Calculations on In2Pd (space group I4/mcm) with HSE06 yield a volume of 20.6 Å3/atom.
With PET-MAD-S 1.6 (machine-learned potential), we obtain for Cu2AuSiS4 (space group I-42m) a volume of 18.5 Å3/atom.
Calculations on Hg2SSe (space group I-42d) with SCAN+rVV10 yield a volume of 27.1 Å3/atom.
Calculations on CoNi3Ga4Ge4 (space group I-42m) (-2.4% uniaxial strain along [110]) with PBEsol yield a volume of 14.1 Å3/atom.
With r²SCAN, we obtain for Al3CuNiLiY3 (space group P-6) a volume of 19.5 Å3/atom.
With r²SCAN, we obtain for rutile tin(IV) oxide (biaxially strained by -3.6% in the (100) plane) a volume of 11.7 Å3/atom. Measurements on unstrained SnO2 (P42/mnm) find a volume of 11.92 Å³/atom (diffraction).
Calculations on AlGa2BP4 (space group P3m1) (biaxially strained by +1.5% in the (10-10) plane) with PBEsol yield a volume of 18.4 Å3/atom.
With PET-OMat-S (machine-learned potential), we obtain for GaBa (space group R-3m) a volume of 40.2 Å3/atom.
Calculations on Ga3InP2As2 (space group Amm2) with PBEsol yield a volume of 22.7 Å3/atom.
Calculations on SnWS3Se (space group P3m1) with r²SCAN+rVV10 yield a volume of 21.2 Å3/atom.
Calculations on SnHg2GeAs4 (space group I-4) with SevenNet-0 (machine-learned potential) yield a volume of 28.5 Å3/atom.
With SG4, we obtain for rubidium hexafluorotantalate(V) (space group Fm-3m) a volume of 26.6 Å3/atom.
Calculations on CaZnGa4O8 (space group F-43m) with r²SCAN yield a volume of 11.1 Å3/atom.
Calculations on AlScYN3 (space group P3m1) (+2% axial strain in the [0001] direction) with PET-OMat-S (machine-learned potential) yield a volume of 11.7 Å3/atom.
With MACE-MPA-0 (machine-learned potential), we obtain for Li3Cs3P2 (space group R-3m) a volume of 32.4 Å3/atom.
With r²SCAN, we obtain for SnMgSSe (space group P-4m2) a volume of 29.8 Å3/atom.
Calculations on SnSrLi2Te3Se (space group Cm) with PBEsol yield a volume of 29.2 Å3/atom.
Calculations on SnSiGe2 (space group P3m1) (biaxially strained by +3% in the (0001) plane) with PET-OMat-S (machine-learned potential) yield a volume of 27.2 Å3/atom.
Calculations on chalcopyrite magnesium germanium diphosphide (under an applied pressure of 1.5 GPa) with LDA+SOC yield a volume of 21.0 Å3/atom.
Calculations on TlMgCl3 (space group Pm-3m) with vdW-DF-cx yield a volume of 24.8 Å3/atom.
Calculations on Sn4AgIr (space group P4/mmm) with HSE06 yield a volume of 23.3 Å3/atom.
Calculations on β-cristobalite silicon(IV) oxide (space group I-42d) with HSE06 yield a volume of 15.5 Å3/atom. When SiO2 (P3221) is measured, the volume is 13.03 Å³/atom (diffraction).
Calculations on LiHf2N3 (space group P-3m1) with mBEEF yield a volume of 11.3 Å3/atom.
With rMS-RPBEl, we obtain for CuRhTi (space group C2/c) a volume of 13.9 Å3/atom.